crystal  space group  case  observed  method  volume per atom [Å³ per atom]
PbCu2Te3  Imm2, No. 44  at 2 GPa  -  DFT (r2SCAN)  28.6
rutile-type TaO2  -  -  TaO2 (I41/a): volume = 11.31 Å³/atom (diffraction)  DFT (r2SCAN)  11.7
Pb3SnZn2Rh8Fe2  I4/mmm, No. 139  -1.6% uniaxial strain along [001]  -  DFT (r2SCAN)  15.5
Pb3SSe2  P-3m1, No. 164  +0.75% biaxial strain in the (0001) plane  -  DFT (PBEsol)  27.5